With DFT-PBEsol, we obtain for CoNiIn₁₂ (I4/mmm) (+1.5% biaxial strain in the (110) plane) a near-Fermi-level density of states (DOS, window half-width ≈ 0.4 eV) of 0.565 states/eV per atom and an average in-plane normal stress (+ tensile, − compressive) of 0.900 GPa. With DFT-HSE06, we obtain for MgFe2B2 (I4/mmm) a near-Fermi-level density of states (DOS, window half-width ≈ 0.4 eV) of 0.198 states/eV per atom and a highest spin moment of any atom of 2.026 Bohr magnetons. With DFT-r2SCAN, we obtain for Mn₂Rh₅Cu (I4/mmm) (remark: not the ground state) a near-Fermi-level density of states (DOS, window half-width ≈ 0.4 eV) of 1.050 states/eV per atom, a degree of spin polarisation around EF of -6.18 % and a highest spin moment of any atom of 3.651 Bohr magnetons. With optB86b-vdW, we obtain for manganese aluminum (Imma) (spins ferromagnetic) a near-Fermi-level density of states (DOS, window half-width ≈ 0.4 eV) of 0.905 states/eV per atom, a degree of spin polarisation around EF of -39.22 % and a highest spin moment of any atom of 1.798 Bohr magnetons. As measured, MnAl (τ, P4/mmm) has an ordered moment of 1.94 μB (for Mn). With DFT-r2SCAN, we obtain for Sr2Cr3As2O2 (I4/mmm) (spins alternating (100) planes) a near-Fermi-level density of states (DOS, window half-width ≈ 0.4 eV) of 0.353 states/eV per atom and a highest spin moment of any atom of 3.253 Bohr magnetons. Experiment gives Sr2Cr3As2O2 (I4/mmm) an ordered moment of 2.68 μB (for Cr, neutron powder diffraction). With HSE06+D3(BJ), we obtain for C₁₄H₈AuSb₆O₂ (P1̄) (at 3 GPa) a near-Fermi-level density of states (DOS, window half-width ≈ 0.4 eV) of 0.075 states/eV per atom. With DFT-r2SCAN, we obtain for FeCo₄Pt₆Zn (Pmm2) a near-Fermi-level density of states (DOS, window half-width ≈ 0.4 eV) of 0.696 states/eV per atom, a degree of spin polarisation around EF of -57.36 % and a highest spin moment of any atom of 3.269 Bohr magnetons. With DFT-r2SCAN, we obtain for CrWN2 (Cm) (-0.75% biaxial strain in the (001) plane) a near-Fermi-level density of states (DOS, window half-width ≈ 0.4 eV) of 0.356 states/eV per atom and a highest spin moment of any atom of 2.864 Bohr magnetons. Calculations on Pd₃Au₈ (C2/m) with DFT-PBEsol yield a near-Fermi-level density of states (DOS, window half-width ≈ 0.4 eV) of 0.316 states/eV per atom. With SOGGA, we obtain for Sn₄Zn₂S₃Se₃ (C2/m) (at 6 GPa) a near-Fermi-level density of states (DOS, window half-width ≈ 0.4 eV) of 0.197 states/eV per atom. With DFT-r2SCAN, we obtain for CoPtNi3Al5 (P4mm) (P4mm order with 18% unlike pairs) a near-Fermi-level density of states (DOS, window half-width ≈ 0.4 eV) of 0.441 states/eV per atom. Calculations on niobium carbide (Immm) with HISS yield a near-Fermi-level density of states (DOS, window half-width ≈ 0.4 eV) of 0.270 states/eV per atom. Calculations on ScSb₂ (P4/nmm) with AM05 yield a near-Fermi-level density of states (DOS, window half-width ≈ 0.4 eV) of 0.574 states/eV per atom. With MS-B86bl, we obtain for NbPdSi (Pnma) (+2.4% biaxial strain in the (010) plane) a near-Fermi-level density of states (DOS, window half-width ≈ 0.4 eV) of 0.536 states/eV per atom. Calculations on C₁₀H₁₂Cl₂AuN₄O₂ (P1̄) with DFT-r2SCAN (remark: doubtful: a missing or small moment may come from starting with too little spin, or none) yield a near-Fermi-level density of states (DOS, window half-width ≈ 0.4 eV) of 0.088 states/eV per atom. Calculations on MoCo (Pmma) with r2SCAN+SOC yield a near-Fermi-level density of states (DOS, window half-width ≈ 0.4 eV) of 0.933 states/eV per atom.